{"formula": "GaAl₂B₂P₅", "sg": "Cm", "case": "+4.5% [010] uniaxial strain", "xc": "PET-OMAD-S (machine-learned potential)", "frequency of the lowest Γ-point optical mode (negative values denote imaginary frequencies) [cm⁻¹]": 102.9}
{"formula": "Al₄PdRu₃", "sg": "Im3̄m", "xc": "WC", "electronic DOS in a window of about ±0.4 eV centered on the Fermi energy [states/eV per atom]": 0.622}
{"formula": "Ga₆N₃PAs₂", "sg": "P31m", "xc": "PET-OMAD-S (machine-learned potential)", "Voigt–Reuss–Hill shear modulus [GPa]": 42.75, "VRH Young's modulus [GPa]": 112.0, "second-order elastic constant C11 [GPa]": 147.9, "second-order elastic constant C12 [GPa]": 73.21, "second-order elastic constant C13 [GPa]": 57.09, "second-order elastic constant C33 [GPa]": 220.9}
{"formula": "Zn₂W₂NbTa₃", "sg": "I4mm", "xc": "HSE", "calculated VBM–CBM gap [eV]": 0.00}
{"formula": "HfNbSe2Te2", "sg": "P-3m1", "xc": "optB88-vdW", "electronic DOS in a window of about ±0.2 eV centered on the Fermi energy [states/eV per atom]": 0.498}
{"formula": "GaMn₃Hf₂", "sg": "R3̄m", "case": "under biaxial strain of -0.5% in the (0001) plane", "xc": "HSE", "cell volume per atom [Å3/atom]": 14.4}
{"formula": "SnAg₂Cl₆", "sg": "R3̄", "xc": "r2SCAN+SOC", "conduction-band effective mass [mₑ]": 0.78}
{"formula": "BaAlGaTe4", "sg": "P-42m", "xc": "LDA", "cell volume per atom [Å3/atom]": 32.6}
{"formula": "GaIn₂N₂As", "sg": "P3m1", "xc": "PET-OMat-S (machine-learned potential)", "ΔE_f [eV atom⁻¹]": -0.03}
{"formula": "NaBaAgVSe4", "sg": "I-4", "xc": "SevenNet-0 (machine-learned potential)", "frequency of the lowest Γ-point optical mode (negative values denote imaginary frequencies) [cm⁻¹]": 31.86}
{"formula": "Li2TlPO4", "sg": "I-42m", "case": "-1% uniaxial strain along [100]", "xc": "HSE", "unit-cell parameter c [Å]": 7.286, "mass density [g/cc]": 5.149, "avg. NN distance r_NN [Å]": 1.831, "distance from oxygen to the closest atom in its first coordination shell [Å]": 1.549, "longest O–X distance (X = first-shell neighbor) [Å]": 1.549, "average transverse strain [%]": 0.464}
{"formula": "Al2PAs", "sg": "R3m", "xc": "SCAN", "ΔE_f [eV atom⁻¹]": -0.68}
{"formula": "Zr₃Te₄", "sg": "R3̄m", "xc": "rVV10", "electronic DOS in a window of about ±0.2 eV centered on the Fermi energy [states/eV per atom]": 0.788, "Voigt–Reuss–Hill shear modulus [GPa]": 11.64, "VRH Young's modulus [GPa]": 31.85, "second-order elastic constant C11 [GPa]": 57.94, "second-order elastic constant C12 [GPa]": 24.04, "second-order elastic constant C13 [GPa]": 35.62}
{"formula": "LaCa₂S₃", "sg": "P3̄m1", "xc": "r2SCAN+SOC", "electronic DOS in a window of about ±0.2 eV centered on the Fermi energy [states/eV per atom]": 0.273}
{"formula": "As₅P₃", "sg": "P3m1", "xc": "rVV10", "frequency of the lowest Γ-point optical mode (negative values denote imaginary frequencies) [cm⁻¹]": 77.43}
{"formula": "MgHgZn2Te4", "sg": "P3m1", "xc": "BEEF-vdW", "remark": "without LO-TO splitting", "highest-frequency Γ mode without LO–TO splitting [cm⁻¹]": 261}
{"formula": "rock salt magnesium selenide", "sg": "Fm3̄m", "xc": "LDA", "cell volume per atom [Å3/atom]": 19.6}
{"formula": "AlSc₂YN₄", "sg": "R3̄m", "case": "external pressure of 6 GPa", "xc": "HSE", "frequency of the lowest Γ-point optical mode (negative values denote imaginary frequencies) [cm⁻¹]": 145.7}
{"formula": "Li₄NI", "sg": "R3̄m", "xc": "r²SCAN", "cell volume per atom [Å3/atom]": 15.5}
{"formula": "rock-salt ZrN", "sg": "Fm-3m", "xc": "TM", "electronic DOS in a window of about ±0.2 eV centered on the Fermi energy [states/eV per atom]": 0.333, "Fermi velocity averaged over the Fermi surface [10⁵ m/s]": 10.15, "directionally averaged bare plasma frequency [eV]": 8.746, "direction-averaged ρλ [10⁻¹⁶ Ω m²]": 6.718, "expt.": "ZrN (Fm-3m): plasma energy 7.66 eV (film, 295 K, Drude-Lorentz fit to published optical spectra)"}
{"formula": "Zn₂Hg₂SSe₃", "sg": "R3m", "xc": "MACE-MPA-0 (machine-learned potential)", "frequency of the lowest Γ-point optical mode (negative values denote imaginary frequencies) [cm⁻¹]": 18.08}
{"formula": "PtNb₂Si₂", "sg": "Immm", "xc": "HISS", "cell volume per atom [Å3/atom]": 15.0}
{"formula": "BiK₂LiF₆", "sg": "R3̄", "xc": "HSE", "remark": "doubtful", "directionally averaged hole effective mass (harmonic mean) [mₑ]": 2.937}
{"formula": "gallium monoxide", "sg": "Immm", "xc": "GGA-PBEsol", "a [Å]": 3.277, "unit-cell edge length b [Å]": 3.975, "unit-cell parameter c [Å]": 8.237, "mass density [g/cc]": 5.306, "avg. NN distance r_NN [Å]": 1.952}